First-principles data

Ta2O5 [Pbam] was studied in HSE06@PBE, where its theoretical energy gap equals 4.87 eV. As measured, Ta2O5 (phase not stated) has a band gap of 3.85 eV (crystalline).

rutile FeF₂ (uniaxial strain ∥ [100]: +1%) was studied in PET-OMat-S (machine-learned potential), where its cell volume per atom equals 12.8 Å^3/atom. When unstrained FeF2 (P42/mnm) is measured, the volume is 12.17 Å³/atom (diffraction).